compound  space group  system  experimental value  functional  remark  result
YRbOSe  Pmm2  -  -  r²SCAN  -  enthalpy of formation -2.2 eV per atom
LuKS2  R-3m  (10-10)-plane biaxial strain: +3%  -  GGA-PBEsol  -  strain energy per atom 12.82 meV atom⁻¹; ⟨σ_∥⟩ (tension positive) 2.727 GPa
CdSnZn2O4  Imm2  at 7.5 GPa  -  PBEsol+D3  -  mean atomic volume 13 A^3/atom
PbGeO2  Cm  -  -  DFT-LDA  -  theoretical minimum vertical band gap 1.547 eV
CoI2  P4/mmm  -  -  DFT-LDA  not the ground state  mean atomic volume 34 A^3/atom
AlGa2ScN4  Pm  -2% uniaxial deformation along [010]  -  SevenNet-l3i5 (machine-learned potential)  -  strain energy per atom 3.492 meV atom⁻¹; longitudinal stress in uniaxial tension (+) or compression (−) -4.659 GPa
MnFePd3Ni3  P4mm  -1.5% biaxial strain in the (001) plane, other dimensions held  -  r2SCAN+rVV10  -  theoretical energy gap 0.0 eV
Mo3Si  Fm-3m  -  Mo3Si (Pm-3n): volume 14.58 Å³/atom (diffraction)  GGA-PBEsol  -  mean atomic volume 14 A^3/atom